crystal, symmetry, system, functional, remark, result, lab value
SnNiIr2, "P4/mmm, tetragonal", -, r2SCAN meta-GGA, -, average volume per atom 14.6 Å³ per atom, -
AgCo, "R-3m, rhombohedral", opposite spins on successive (0001) layers, GGA-PBEsol, -, unit-cell parameter a 2.673 Å; lattice parameter c 13.32 Å; theoretical density 10.08 g/cm^3; mean NN distance 2.673 Å, -
Co2RuNb, "I4/mmm, tetragonal", -, r2SCAN meta-GGA, -, D(E) averaged from about 0.2 eV below to about 0.2 eV above E_F 0.731 states/eV per atom; mean carrier speed at the Fermi energy 3.425 10⁵ m/s, -
SbNO2H6, Cmmm, -, DFT-LDA, -, D(E) averaged from about 0.2 eV below to about 0.2 eV above E_F 0.552 states/eV per atom, -
B2Al5P7, "R3m, rhombohedral", -, r2SCAN meta-GGA, -, formation energy per atom -0.44 eV/atom, -
GaCoFe, "P3m1, trigonal", same cell size and shape as FeCoAl, GGA-PBEsol, -, D(E) averaged from about 0.2 eV below to about 0.2 eV above E_F 0.621 states/eV per atom; spin polarisation of the electronic states near the Fermi level -16.52 %; maximum spin magnetic moment on a single atom 2.547 μ_B; magnetocrystalline anisotropy per atom (positive favours an easy axis over an easy plane) 0.007 meV per atom; K_u 0.106 MJ/m³; orbital part of the moment on the most strongly magnetic element 0.027 μ_B, -
Al3Cu3Ru, "R3m, rhombohedral", [11-20] axis strained uniaxially by +2%, HSE06 hybrid DFT, -, average volume per atom 13.8 Å³ per atom, -
K2SiAsP, "Ima2, orthorhombic", [001] axis strained uniaxially by -0.8%, GGA-PBEsol, -, average volume per atom 27.8 Å³ per atom, -
Pb2NaRbP2, "P3m1, trigonal", -, PET-OMat-S (machine-learned potential), -, average volume per atom 31.2 Å³ per atom, -
AgCo3Ru, "R3m, rhombohedral", -, PET-OMat-S (machine-learned potential), -, incompressibility 174 GPa, -
cubic InSc3, -, -, SCAN, -, D(E) averaged from about 0.2 eV below to about 0.2 eV above E_F 1.872 states/eV per atom; mean carrier speed at the Fermi energy 1.786 10⁵ m/s, -
Hg4PbS3Se2, "Imm2, orthorhombic", -, HSE06 hybrid DFT, -, m_e* 0.15 m_e, -
HfTiZr4Si4, P4/m, -, rVV10, -, D(E) averaged from about 0.2 eV below to about 0.2 eV above E_F 0.889 states/eV per atom, -
BiMgBaF, "P4/nmm, tetragonal", -, HSE06 hybrid DFT, -, average volume per atom 26.9 Å³ per atom, -
Zn3Se2Te, "P31m, trigonal", -, r2SCAN meta-GGA, -, theoretical density 5.413 g/cm^3; mean NN distance 2.483 Å; unit-cell parameter a 7.110 Å; lattice parameter c 6.750 Å; mean distance d_avg of the 4 nearest atoms from the Zn site 2.522 Å, -
CoC4N2H4I2, Cmmm, -, rVV10, -, formation energy per atom -0.16 eV/atom, -
HgBaP, "P6_3/mmc, hexagonal", -, DFT-LDA, -, incompressibility 63 GPa, -
CuFr2Cl5, "P4/mmm, tetragonal", -0.75% equibiaxial strain in (001), HSE06 hybrid DFT, "doubtful: the k-mesh, or the interpolation on it, may be too coarse", maximum spin magnetic moment on a single atom 0.368 μ_B, -
CdPt3Sr2Sb4, "P-4m2, tetragonal", -, r2SCAN meta-GGA, -, average volume per atom 24.3 Å³ per atom, -
MoCrN2, "P4/mmm, tetragonal", at a pressure of 6 GPa, r2SCAN meta-GGA, doubtful, total magnetic moment per atom 0.34 Bohr magnetons per atom, -
Pt2HfSe6, "C2/m, monoclinic", same cell size and shape as TiPt2Se6, HSE06+D3(BJ), -, computed smallest direct gap 1.016 eV, -
NiPd4Co3, "Pmm2, orthorhombic", -, PET-OMat-S (machine-learned potential), -, formation energy per atom 0.05 eV/atom, -
AlNi6Te2, "I4mm, tetragonal", -, PET-OMat-S (machine-learned potential), -, wavenumber of the lowest-lying optical phonon at the Brillouin zone centre (negative if imaginary) 74.08 cm^-1, -
Al2TaZr3C2, "P-3m1, trigonal", -, r2SCAN meta-GGA, doubtful: it includes the strain energy of another functional's geometry, formation energy per atom -0.72 eV/atom, -
GaScY2N4, "C2, monoclinic", -, GGA-PBEsol, -, m_h* (harmonic average over directions) 0.343 m_e; energy difference ΔE with respect to the Pmm2 ordered configuration 21.58 meV per atom, -
MnCu14Al, P4/mmm, -, GGA-PBEsol, -, formation energy per atom -0.01 eV/atom, -
Au5Ni4, C2/m, spins ferromagnetic, DFT-LDA, doubtful: it includes the strain energy of another functional's geometry, formation energy per atom 0.19 eV/atom, -
C8H8OSe2, "P-1, triclinic", -, DFT-LDA, -, computed bandgap 1.76 eV, -
HfPo, "Fm-3m, cubic", -, OFR2, -, average volume per atom 26.3 Å³ per atom, HfPo (P63/mmc): volume 23.95 Å³/atom (diffraction)
In2Ni3Co, "Cm, monoclinic", -, GGA-PBEsol, -, average volume per atom 13.5 Å³ per atom, -
Sn3Ge3STe5, Cm, -, HSE06 hybrid DFT, -, computed smallest direct gap 0.478 eV, -
Zn3Pb2Se3Te2, "R3m, rhombohedral", at a pressure of 1 GPa, GGA-PBEsol, -, m_h* (harmonic average over directions) 0.406 m_e, -